| formula | symmetry | system | lab value | functional | remark | result |
|---|---|---|---|---|---|---|
| RbInTe2 | I4/mcm | - | - | r2SCAN + spin-orbit coupling | - | undoped carriers of each sign (600 K) 3e+14 per cm³; undoped carriers of each sign (900 K) 3.4e+16 per cm³ |
| SnNi2Mg | Fm-3m | - | - | r2SCAN | - | vibrational free energy (50 K) 31 meV/atom; vibrational free energy (100 K) 27 meV/atom; vibrational free energy (200 K) 9 meV/atom; vibrational free energy (298 K) -21 meV/atom; vibrational free energy (600 K) -155 meV/atom; vibrational free energy (1000 K) -391 meV/atom |
| AgRhGeS4 | Imma | - | - | r2SCAN | - | highest phonon frequency 410 cm-1; mean phonon frequency 232 cm-1; Debye temperature of the mean phonon frequency 444 K; widest phonon gap 12 cm-1; zero point energy 43.1 meV/atom; isochoric specific heat at 298 K 0.377 J/(g K) |
| wurtzite ZnS | P63mc | - | - | r2SCAN | - | rms displacement along one axis (S, 0 K) 4.9 pm; rms displacement along one axis (S, 300 K) 9.1 pm; rms displacement along one axis (Zn, 0 K) 4.7 pm; rms displacement along one axis (Zn, 300 K) 10.3 pm |
| HfCaO3 | P4mm | - | - | r2SCAN | signs depend on the cell's orientation | second-harmonic coefficient (d31) 2.74 pm/V; second-harmonic coefficient (d33) 1.62 pm/V |
| Rh3Ti | Pm-3m | - | - | r2SCAN | - | root mean square Fermi speed 0.50 ×10⁶ m/s; coupling weighted logarithmic mean phonon energy 21 meV; coupling weighted root mean square phonon energy 22 meV; lambda times mean square phonon energy 200 meV²; phonon energy below which half of lambda lies 21 meV; highest phonon energy 34 meV |
| Ca2CrO3(PO4) | Cm | - | - | r2SCAN+U and HSE06 | - | elastic constant (C11) 161 GPa; elastic constant (C12) 54.0 GPa; elastic constant (C13) 70.5 GPa; elastic constant (C22) 116 GPa; elastic constant (C23) 72.9 GPa; elastic constant (C33) 122 GPa |
| Pd3Ta2S8 | Pbam | at T = 600 K | - | r2SCAN | - | lattice thermal conductivity (a) 2.2 W/(m K); lattice thermal conductivity (b) 1.6 W/(m K); lattice thermal conductivity (c) 17 W/(m K) |
| Zr5C4N | R-3m | - | - | r2SCAN | - | rms displacement along one axis at 298 K (Zr) 0.050 Å; rms displacement along one axis at 298 K (C) 0.060 Å; rms displacement along one axis at 298 K (N) 0.064 Å |
| MoO3 | Pc | - | MoO3 (phase not stated): static permittivity 12 (77 K, at 10 kHz) | r2SCAN and r2SCAN+rVV10 | - | static permittivity 31.9 |
| mikasaite (Fe2S3O12) | - | - | refractive index 1.775 (powder, at 589 nm) | r2SCAN+U and HSE06 | - | electronic permittivity 3.07; ionic permittivity 6.12; refractive index 1.75; birefringence 0.004; reflectance below the gap 0.075; electronic polarisability 21.5 Å³ per formula unit |
| TaN | I4_1md | - | - | r2SCAN + spin-orbit coupling | The undoped crystal's own electrons and holes change the coefficient by 10 μV/K or more up to 10¹⁸ per cm³ at 600 K and up to 10¹⁹ at 900 K, and the second set's often at heavier doping and lower temperature too. Those values hang on the gap, and on giving electrons and holes the same relaxation time. r2SCAN usually makes a gap too narrow. HSE06 gives these bands a gap of 0.75 eV | undoped Seebeck coefficient (300 K) 384 μV/K; undoped Seebeck coefficient (600 K) 178 μV/K; undoped Seebeck coefficient (900 K) 106 μV/K |
| Sb2F7 | P2_1/m | n-type conduction | - | r2SCAN + spin-orbit coupling | - | highest power factor over relaxation time (300 K) 9.1 ×10¹⁰ W/(m K² s); highest power factor over relaxation time (600 K) 13 ×10¹⁰ W/(m K² s); highest power factor over relaxation time (900 K) 14 ×10¹⁰ W/(m K² s) |
| Ga3AlN4 | P-43m | - | - | r2SCAN | - | isochoric specific heat at 298 K 0.460 J/(g K) |
| Cd2OS | Cm | - | - | r2SCAN | - | largest shear thickness coupling k2 15.2 %; largest clamped film e31f 0.84 C/m²; largest harvesting figure 6.6 GPa |
| V2Ni3O8 | Cmce | - | linear thermal expansion coefficient 8 10⁻⁶/K (295 K) | r2SCAN+U | - | mean linear thermal expansion at 300 K 7.1 ppm/K; mean linear thermal expansion from 300 to 1000 K 8.5 ppm/K; fully quasi harmonic thermal expansion at 300 K 7.2 ppm/K; mean Gruneisen parameter at 300 K 1.03; thermal pressure at 300 K 2.9 MPa/K; zero point swelling 0.74 % of volume |
| MgGa2Te4 | I-4 | at 600 K | - | r2SCAN+rVV10 | - | frequency below which heat is carried in 100 nm grains (50%) 36 cm-1; frequency below which heat is carried in 100 nm grains (90%) 74 cm-1 |
| CrW3O12 | P1 | electrons | - | HSE06 + spin-orbit coupling | - | highest power factor over relaxation time (300 K) 17 ×10¹⁰ W/(m K² s); highest power factor over relaxation time (600 K) 23 ×10¹⁰ W/(m K² s); highest power factor over relaxation time (900 K) 22 ×10¹⁰ W/(m K² s) |
| BiAsSe3 | R3m | holes | - | HSE06 + spin-orbit coupling | - | Seebeck coefficient at 300 K (doping 1e+18 per cm³) 464 μV/K; Seebeck coefficient at 300 K (doping 1e+19 per cm³) 287 μV/K; Seebeck coefficient at 300 K (doping 1e+20 per cm³) 160 μV/K; Seebeck coefficient at 300 K (doping 1e+21 per cm³) 42 μV/K |
| MgCr5S8 | I-4m2 | - | - | r2SCAN | - | vibrational free energy (50 K) 46 meV/atom; vibrational free energy (100 K) 45 meV/atom; vibrational free energy (200 K) 34 meV/atom; vibrational free energy (298 K) 13 meV/atom; vibrational free energy (600 K) -90 meV/atom; vibrational free energy (1000 K) -285 meV/atom |
| samsonite (MnAg4Sb2S6) | - | - | - | r2SCAN and PBEsol+U | - | strongest infrared line 173 cm-1; strongest infrared line's intensity 528 km/mol; total infrared intensity 3849 km/mol; highest polar longitudinal frequency 340 cm-1 |
| MoTaO4 | I4_1md | - | - | r2SCAN+U and HSE06 | - | electronic permittivity 8.24; ionic permittivity 37.1; refractive index 2.87; birefringence 0.402; reflectance below the gap 0.234; electronic polarisability 11.8 Å³ per formula unit |
| Ba3In2As4 | C2/c | at 600 K | - | r2SCAN+rVV10 | - | lattice thermal conductivity within one 100 nm grain (a) 0.53 W/(m K); lattice thermal conductivity within one 100 nm grain (b) 0.57 W/(m K); lattice thermal conductivity within one 100 nm grain (c) 0.45 W/(m K) |
| ZrSnO4 | C2/c | electrons | - | HSE06 + spin-orbit coupling | - | Seebeck coefficient at 900 K (doping 1e+18 per cm³) -662 μV/K; Seebeck coefficient at 900 K (doping 1e+19 per cm³) -466 μV/K; Seebeck coefficient at 900 K (doping 1e+20 per cm³) -280 μV/K; Seebeck coefficient at 900 K (doping 1e+21 per cm³) -132 μV/K |